First-principles data

PBEsol gives orthorhombic Hf2SnTiO8 [Cmm2, orthorhombic] a mean electron effective mass of 0.91 m_e.
LDA gives tetragonal LaInAl2N4 [I-4, tetragonal] a hole mass (harmonic mean over directions) of 1.093 m_e.
PET-OMAD-S (machine-learned potential) predicts that orthorhombic In2Al2NP3 [Pmm2, orthorhombic] (uniaxial [010] strain of +3%, laterally clamped) has an energy relative to the unstrained cell of 8.718 meV/atom and a uniaxial stress, positive in tension of 4.523 GPa.
LDA gives cubic Au4Si [Im-3m, cubic] a formation energy of 0.03 eV/atom.
PBEsol gives Ir2Cu2Ni [C2/m] (remark: doubtful: it relaxed to a cell whose proportions differ from the given one's by over 8%) a volume of 12.5 Å³/atom.
r2SCAN-L predicts that cubic HfRhIrSn [F-43m, cubic] has a calculated band gap of 0.00 eV.
r2SCAN predicts that monoclinic Ca3Zn2P4 [C2/m, monoclinic] has a density of 3.406 g/cm³, a mean distance to the nearest neighbour of 2.557 Å, a lattice constant a of 15.06 Å, a lattice constant b of 4.048 Å, a lattice constant c of 6.514 Å and a β of the conventional cell of 113.0 °.
HSE03 predicts that Ga3In2As4Sb [Cm] has a calculated smallest direct gap of 0.447 eV.
PBEsol gives rhombohedral Pd5In [R32, rhombohedral] (remark: without LO-TO splitting) a highest zone-center phonon frequency of 211 cm-1.
LDA gives BaGa2Ge2 [I4/mmm] a formation energy of -0.41 eV/atom.
PBEsol gives tetragonal K2CdCl2Br2 [I4/mmm, tetragonal] a bulk modulus of 21 GPa.
HSE06 predicts that tetragonal ZrRuCoP2 [I-4m2, tetragonal] (remark: doubtful: it includes the strain energy of another functional's geometry) has a formation energy of -0.92 eV/atom.
r2SCAN predicts that triclinic MgCdGe2P3As [P1, triclinic] (uniaxially strained by +1.5% along [010]) has a longest distance from As to its first shell of neighbours of 2.653 Å and a mean transverse strain of -0.523 %.
PBEsol+D3 predicts that tetragonal LiCa2AsO [P4/mmm, tetragonal] has a formation energy of -2.03 eV/atom.
r2SCAN predicts that rhombohedral LiCa2AgI6 [R3, rhombohedral] has a formation energy of -1.56 eV/atom.
HSE06+BSE gives cubic Ba2TiSnO6 [Fm-3m, cubic] a binding energy of the lowest direct exciton of 0.736 eV and a refractive index at 589 nm with excitons of 2.289.
PBEsol gives monoclinic Li2HgSnSeTe3 [Cm, monoclinic] (uniaxially strained by +1.6% along [010]) (remark: without LO-TO splitting) a highest zone-center phonon frequency of 371 cm-1.
LDA predicts that monoclinic Ag4AuSn [C2, monoclinic] (uniaxial [001] strain of -3.6%, laterally clamped) (remark: doubtful) has an energy relative to the unstrained cell of 14.80 meV/atom.
HSE06 gives tetragonal GeO2 [I41/amd, tetragonal] a calculated band gap of 4.44 eV. Measurements on GeO2 (rutile, P42/mnm) find a band gap of 4.68 eV (10 K, optical absorption).
PBEsol predicts that orthorhombic NiGe2 [Pnnm, orthorhombic] has a formation energy of -0.20 eV/atom.
WC predicts that monoclinic CsRb7Te4 [Pm, monoclinic] (remark: doubtful: it includes the strain energy of another functional's geometry) has a formation energy of -0.98 eV/atom.
PBEsol gives rhombohedral In3GaP2Sb2 [R3m, rhombohedral] a bulk modulus of 55 GPa.
r2SCAN gives tetragonal W2Ru2CuAl3 [P4mm, tetragonal] a density of states within about 0.2 eV of the Fermi level of 0.619 states/eV per atom.
optPBE-vdW predicts that orthorhombic BeHg3S2Se2 [Fmm2, orthorhombic] has a volume of 25.2 Å³/atom.